ScGaPAs (R3m) by PET-OMAD-S (machine-learned potential) → atomic volume 24.1 Å3/atom
TiSiC2 (P3m1) by r2SCAN (remark: doubtful) → electron effective mass 0.30 m₀
Zn3STe2 (I-4m2) by PBEsol → direction-averaged hole mass mh (harmonic mean) 0.210 m₀, Voigt–Reuss–Hill shear modulus 26.37 GPa, aggregate Young's modulus Y (VRH) 68.63 GPa, elastic stiffness c11 100.8 GPa, elastic stiffness c12 27.58 GPa
CdZnSSe (P3m1) by PBEsol → Voigt–Reuss–Hill shear modulus 21.01 GPa, aggregate Young's modulus Y (VRH) 56.47 GPa, elastic stiffness c11 84.65 GPa, elastic stiffness c12 45.77 GPa, elastic stiffness c13 41.92 GPa
γ-CuI by PET-OMAD-S (machine-learned potential) → atomic volume 26.4 Å3/atom; vs experiment: volume 27.74 Å³/atom (diffraction)
cubic Na3Sb by HSE06 → theoretical direct band gap 1.145 eV; vs experiment: Na3Sb (hexagonal, P63/mmc): band gap 1.1 eV (n-type photocathode)
In2GaP3 (I-4m2) by HSE06@PBE → theoretical direct band gap 1.575 eV
sphalerite ZnSe, -2.4% [001] uniaxial strain by PBEsol (remark: without LO-TO splitting) → highest phonon wavenumber at q = 0 (without LO–TO splitting) 214 cm-1; vs experiment: unstrained ZnSe (zinc blende, F-43m): highest zone-centre phonon 205 cm⁻¹ (powder, 300 K, Raman scattering)
LaI3 (P63/m) by PBE → Voigt–Reuss–Hill shear modulus 7.14 GPa, aggregate Young's modulus Y (VRH) 18.29 GPa, elastic stiffness c11 16.68 GPa, elastic stiffness c12 8.58 GPa, elastic stiffness c13 19.68 GPa
antifluorite Mg2Ge (Fm-3m), at 4.5 GPa by PBE → vL (polycrystal) 6.363 km s⁻¹, shear sound speed (polycrystalline) 3.840 km s⁻¹, Debye temperature from elastic wave velocities 462.8 K; vs experiment: Mg2Ge (Fm-3m) at ambient pressure: Debye temperature 363 K (300 K)
InAuPdSn (P3m1) by PBEsol → atomic volume 20.8 Å3/atom
rock-salt CaS (Fm-3m), biaxially strained by +2.4% in the (001) plane by PBEsol → vL (polycrystal) 6.320 km s⁻¹, shear sound speed (polycrystalline) 3.855 km s⁻¹, Debye temperature from elastic wave velocities 444.3 K